Simulation summary

Compound	Symmetry	Method	Remark	Result	measured
C7H9Br4NTi	Aea2	r2SCAN+rVV10	-	stiffness matrix element C11 15.1 GPa; stiffness matrix element C12 7.4 GPa; stiffness matrix element C13 5.5 GPa; stiffness matrix element C22 19.2 GPa; stiffness matrix element C23 6.1 GPa; stiffness matrix element C33 21.8 GPa	-
Cs2LiAmI6	Fm-3m	r2SCAN+rVV10	-	effective valence band density of states (300 K) 1.6e+20 cm^-3; spacing between the uppermost valence band and the next one of like spin 0.00 eV; energy separation between the spin-up and spin-down valence-band maxima 0.35 eV	-
Ti2NiIrCu2Ga2	P-4m2	DFT-r2SCAN	-	number of electrons in occupied 3d states per Ti atom 2.9; normalized first moment of the occupied Ti 3d projected density of states about E_F -2.32 eV; number of electrons in occupied 3d states per Ni atom 8.8; normalized first moment of the occupied Ni 3d projected density of states about E_F -2.15 eV; number of electrons in occupied 5d states per Ir atom 8.0; normalized first moment of the occupied Ir 5d projected density of states about E_F -3.30 eV	-
PdBi	P63/mmc	DFT-r2SCAN	metallic, and in good metals electrons carry most of the heat	κ_el at 300 K from the Wiedemann–Franz relation 66 W m-1 K-1; B/G 3.85; longitudinal speed of sound 3.41 km/s; transverse acoustic velocity 1.50 km/s; Debye velocity 1.69 km/s; Debye temperature 178 K; theoretical minimum κ_L 0.45 W m-1 K-1	PdBi (monoclinic alpha-PdBi, P21): Debye temperature 163 K (single crystal, calorimetric, heat capacity fit)
AcRuIrGe2	I-4m2	DFT-r2SCAN	-	shortest Ir–Ge distance 2.46 angstrom; shortest Ru–Ge distance 2.46 angstrom; shortest Ac–Ge distance 3.38 angstrom	-
LaCuGa2Al	I-4m2	DFT-r2SCAN	-	Cu quadrupolar coupling magnitude 12.0 MHz; position of the highest-frequency peak in the copper NQR spectrum 6.00 MHz; principal component of the electric field gradient at the gallium site 2.00 ×10²¹ V/m²; η_Q(Ga) 0.25; Ga quadrupolar coupling magnitude 8.28 MHz; position of the highest-frequency peak in the gallium NQR spectrum 4.18 MHz	-
CH4FMgNa3O7P2	P21/m	r2SCAN+rVV10	-	dE_g/dP 104 meV/GPa; computed dE_g/d ln V -5.59 eV; computed direct-gap volume deformation potential a_V -5.59 eV; inverse volume compressibility 53.7 GPa	-
monoclinic Ce3Al	-	DFT-r2SCAN	-	formation energy -0.22 eV per atom	Ce3Al (P63/mmc): formation enthalpy -22 kcal/mol (298 K)